Formula & Symmetry & Case & Functional & Remark & Result & measured \\
\hline
Nb2O5 & Pbam & +0.75% biaxial strain in the (001) plane & DFT-r2SCAN & - & strain energy 0.636 meV/atom; average in-plane normal stress (+ tensile, − compressive) 0.807 GPa & - \\
MnIn2TiO6 & P-6m2 & - & PET-OMat-S (machine-learned potential) & - & softest optical mode frequency at q = 0 (negative if unstable) 69.63 cm⁻¹ & - \\
Mg2Zn4Se3Te3 & P3m1 & - & RPBE+D3 & - & m$_e$* 0.15 m_0 & - \\
Nb$_2$Co$_2$Mg$_2$O$_9$ & P$\bar{3}$c1 & - & DFT-r2SCAN & - & net spin moment 0.40 μB/atom & - \\
ordered InP$_{0.6}$As$_{0.2}$Sb$_{0.2}$ & R3m & - & DFT-r2SCAN & - & volumetric mass density 5.112 g/cm3; average nearest-neighbour interatomic distance 2.597 angstrom; unit cell dimension a 4.292 angstrom; cell parameter along the c axis 52.77 angstrom; mean distance d$_{avg}$ of the 4 nearest atoms from the In site 2.634 angstrom & - \\
AgMo & Cmmm & (001) biaxial strain, ε = +1.6% & DFT-PBEsol & - & computed energy gap 0.00 eV & - \\
ordered PbGe$_{0.5}$Si$_{0.5}$ & R3m & - & DFT-PBEsol & - & volumetric mass density 7.028 g/cm3; average nearest-neighbour interatomic distance 2.690 angstrom; unit cell dimension a 4.417 angstrom; cell parameter along the c axis 21.61 angstrom; mean distance d$_{avg}$ of the 4 nearest atoms from the Pb site 2.704 angstrom & - \\
4H diamond (C) & P63/mmc & - & MACE-MPA-0 (machine-learned potential) & - & single-crystal elastic constant C44 356.7 GPa; VRH Poisson's ratio 0.107; empirical Vickers hardness estimate 63.06 GPa; polycrystalline longitudinal sound velocity 16.56 km/s; polycrystalline transverse sound velocity 10.99 km/s; Debye temperature from elastic wave velocities 1996 K & C (diamond, Fd-3m): Poisson's ratio 0.07 (298 K), Knoop hardness 7000 kgf/mm² (298 K), longitudinal speed of sound 18 km/s (293 K), transverse speed of sound 12.3 km/s (derived from measured elastic constants), Debye temperature 1860 K (approximate) \\
3C-SiC & F-43m & -0.5% biaxial strain in the (001) plane & DFT-PBE & - & computed lowest direct bandgap 4.546 eV & unstrained SiC (3C, F-43m): smallest direct gap 6.0 eV (298 K) \\
HfNbTaN$_3$ & Amm2 & - & SevenNet-0 (machine-learned potential) & - & V/N 11.4 Å3/atom & - \\
ordered ZnS$_{0.5}$Se$_{0.5}$ & P3m1 & (0001) biaxial strain, ε = +2% & DFT-r2SCAN & - & V/N 21.8 Å3/atom & - \\
bismuth telluride & R$\bar{3}$m & - & DFT (LDA) & - & V/N 33.2 Å3/atom & volume 33.95 Å³/atom (diffraction) \\
ordered Ge$_{0.9}$Si$_{0.1}$ & R3m & - & DFT (LDA) & doubtful: the gap is so narrow that the bands may be inverted & direction-averaged hole mass m$_h$ (harmonic mean) 0.041 m_0 & - \\
Li$_5$AsO & F$\bar{4}$3m & - & PET-OMat-S (machine-learned potential) & - & V/N 15.4 Å3/atom & - \\
rock-salt LaTe & Fm-3m & - & DFT (LDA) & without LO-TO splitting & highest Γ-point phonon frequency 159 cm⁻¹ & - \\
wurtzite magnesium telluride & - & (0001) biaxial strain, ε = -3.6% & DFT-PBEsol & - & unit cell dimension a 4.398 angstrom; cell parameter along the c axis 7.657 angstrom; volumetric mass density 3.934 g/cm3; average nearest-neighbour interatomic distance 2.748 angstrom; shortest Mg nearest-neighbour distance 2.748 angstrom; distance from Mg to its farthest first-shell neighbor 2.778 angstrom & unstrained MgTe (P63mc): a = 4.54, c = 7.395 Å; unstrained MgTe (hexagonal, P63mc): density 3.86 g/cm³ \\